Simulation summary

With rev-vdW-DF2, we obtain for tetragonal mercurous iodide (space group I4/mmm, #139) a volume of 35.5 Å³ per atom. In the lab, it shows a volume of 35.39 Å³/atom (diffraction).

Calculations on cubic Ir₇Ni intermetallic (space group Fm3̄m, #225) (-1.5% axial strain in the [110] direction) with PET-OMat-S (machine-learned potential) yield a volume of 14.1 Å³ per atom.

With DFT (r2SCAN), we obtain for B19 TiPd (space group Pmma) a volume of 15.5 Å³ per atom. Measurements on TiPd (Pm-3m) find a volume of 16.08 Å³/atom (diffraction).

Calculations on 9R-zinc sulfide with DFT (r2SCAN) yield a volume of 19.6 Å³ per atom. Experiment gives ZnS (16-layer polytype, P63mc) a volume of 19.78 Å³/atom (diffraction).

Calculations on tetragonal SrAuZnAs₂ (strontium gold zinc arsenide) (space group I4̄m2, #119) with DFT (PBEsol) yield a volume of 21.1 Å³ per atom.

Calculations on Ga2SiO (space group I-42d) with SevenNet-l3i5 (machine-learned potential) yield a volume of 16.8 Å³ per atom.

Calculations on tetragonal hafnium silicate (space group I4₁/amd, #141) (ε_biax = -0.5% in the (001) plane) with r2SCAN-L yield a volume of 10.7 Å³ per atom. Experimentally, unstrained HfSiO4 (I41/amd) has a volume of 10.73 Å³/atom (diffraction).

Calculations on monoclinic CuInI₄ (copper indium iodide) (space group C2/m, #12) (under 2 GPa pressure) with rev-vdW-DF2 yield a volume of 30.9 Å³ per atom.